Calculated properties

GGA-PBE run on SnCO4 (Cc) finished: E_f = -1.15 eV/atom
AM05 run on monoclinic GaAlO3, (001) in-plane biaxial strain of -3%, no out-of-plane cell relaxation finished: CBM effective mass = 0.33 mₑ
PET-OMat-S (machine-learned potential) run on Ge4S5TeSe2 (Cm) finished: V/N = 22.1 Å³/atom
PBEsol+D3(BJ) run on MgZn6O7 (R3m), +3% biaxial strain in the (0001) plane finished: hole effective mass mh* harmonically averaged over directions = 0.576 mₑ
AM05 run on cubic BaSnO3 (Pm-3m) finished: V/N = 14.4 Å³/atom; vs observed: volume = 13.87 Å³/atom (diffraction)
r²SCAN run on wurtzite GaN, (0001) plane strained biaxially by +1.2% finished: E_strain = 4.396 meV per atom, direction-averaged in-plane stress σip (positive for tension) = 5.190 GPa
SevenNet-0+D3(BJ) (machine-learned potential) run on MgMnTe2 (P-4m2) finished: V/N = 31.8 Å³/atom
r²SCAN run on Cd4N6ICl (C2) finished: V/N = 14.7 Å³/atom
GGA-PBE run on WCr3O8 (Cmmm), +0.8% biaxial strain in the (001) plane finished: magnetic moment per atom = 0.66 μ_B/atom
r2SCAN+D4 run on ordered Mg0.75Zn0.25S (P4/mmm), under an applied pressure of 6 GPa (remark: doubtful: it includes the strain energy of another functional's geometry) finished: enthalpy relative to the R-3m phase = -1.94 meV per atom
GGA-PBEsol run on TaVMoP3 (P-6) finished: V/N = 14.2 Å³/atom
GFN1-xTB (tight binding) run on 2H-WSe2 (P6_3/mmc), (0001) plane strained biaxially by -1% finished: V/N = 18.5 Å³/atom; vs observed: unstrained WSe2 (P63/mmc): volume = 20.26 Å³/atom (diffraction)
GGA-PBE run on WNbMo2 (Fm-3m) finished: lowest ω_opt(Γ) (< 0 if imaginary) = 180.4 cm⁻¹
GGA-PBEsol run on HfTa2WC4 (R3m) finished: V/N = 11.0 Å³/atom
GGA-PBEsol run on CaLaAl8 (Cmmm) finished: mean density of states in a window of roughly ±0.2 eV centred on EF = 0.483 states/eV per atom
vdW-DF-cx run on Cd2SSe (P-4m2) finished: V/N = 27.2 Å³/atom